Simulation summary

## ordered Sr0.25Ca0.75O (#12)
DD-r²SCANH with spin-orbit coupling results
calculated band gap E_g: 6.50 eV

## calcium-ferrite-type CaGa2O4
r²SCAN+rVV10 results
calculated band gap E_g: 4.03 eV

## In5MgS8 (#166)
DFT (r2SCAN) results
calculated band gap E_g: 0.00 eV

## AlCuGeS4 (#82)
DD-r²SCANH with spin-orbit coupling results
calculated band gap E_g: 3.36 eV

## Cu2GaAlSe4 (I-4)
r²SCAN+rVV10 results
calculated band gap E_g: 1.00 eV
experimental value: CuAl0.5Ga0.5Se2 (alloy): band gap = 2.21 eV (single crystal, 10 K, from A exciton series, wavelength-modulated reflectivity)

## BaNb2O6 (Pbam)
hybrid DFT (HSE06) results
calculated band gap E_g: 4.14 eV
experimental value: BaNb2O6 (C2221): band gap = 3.77 eV (powder, diffuse reflectance)

## BeCd3Te4 (#215)
hybrid DFT (HSE06) results
calculated band gap E_g: 2.09 eV

## Al2Cu4Ti3 (#139)
DFT (r2SCAN) results
calculated band gap E_g: 0.00 eV

## La4Se3Sn (#139)
DFT (r2SCAN) results
calculated band gap E_g: 0.00 eV

## CdGeO3 ilmenite (R-3)
hybrid DFT (HSE06) results
calculated band gap E_g: 3.36 eV

## Sb2Se3 (#62)
HSE06+D3 results
calculated band gap E_g: 1.35 eV
experimental value: band gap = 1.15 eV

## BeCaSe2 (#43)
hybrid DFT (HSE06) results
calculated band gap E_g: 3.14 eV

## Ag2CdSnTe4 (I-42m)
HSE06+D3 results
calculated band gap E_g: 0.70 eV

## GdAl22O34 (P-1)
hybrid DFT (HSE06) results
calculated band gap E_g: 1.49 eV

## Ni6AlTe2 (I4mm)
r²SCAN+rVV10 results
calculated band gap E_g: 0.00 eV

## InTaO3 (C2/m)
r²SCAN+rVV10 results
calculated band gap E_g: 1.79 eV

## S4Sc3 (#12)
r²SCAN+rVV10 results
calculated band gap E_g: 0.00 eV

## B2Li2Na2O5 (#63)
DFT (r2SCAN) results
calculated band gap E_g: 5.12 eV

## SrAl2S4 (Cccm)
DD-r²SCANH with spin-orbit coupling results
calculated band gap E_g: 5.84 eV

## ordered AlAs0.5P0.5 (#115)
hybrid DFT (HSE06) results
calculated band gap E_g: 1.91 eV

## ZnAl2O4 spinel (Fd-3m)
G0W0 with spin-orbit coupling results
calculated band gap E_g: 7.20 eV

## MgHgSi2P4 (I-4)
G0W0 with spin-orbit coupling results
calculated band gap E_g: 2.31 eV

## TaNb4Se2S2 (C2/m)
DFT (r2SCAN) results
calculated band gap E_g: 0.00 eV

## Cs5Te3 (#87)
DFT (r2SCAN) results
calculated band gap E_g: 0.77 eV

## Hf3MoZn2 (#65)
DFT (r2SCAN) results
calculated band gap E_g: 0.00 eV

## monoclinic Ga2O3
DD-RSH-CAM with spin-orbit coupling results
calculated band gap E_g: 5.66 eV
experimental value: band gap = 4.9 eV (direct)

## Cu3Gd3Sb4 (#220)
hybrid DFT (HSE06) results
calculated band gap E_g: 0.45 eV

## Ag2HgO2 (#96)
hybrid DFT (HSE06) results
calculated band gap E_g: 1.39 eV

## Cl4Ge (#14)
hybrid DFT (HSE06) results
calculated band gap E_g: 5.62 eV

## CaCd3O4 (#65)
DD-RSH-CAM with spin-orbit coupling results
calculated band gap E_g: 2.35 eV

## calcite CCaO3, start: r²SCAN
GW (G0W0@r²SCAN) results
calculated band gap E_g: 8.85 eV

## Li2CdSnS4 (Pmn21)
HSE06+D3 results
calculated band gap E_g: 3.20 eV
experimental value: band gap = 3.26 eV (powder, diffuse reflectance)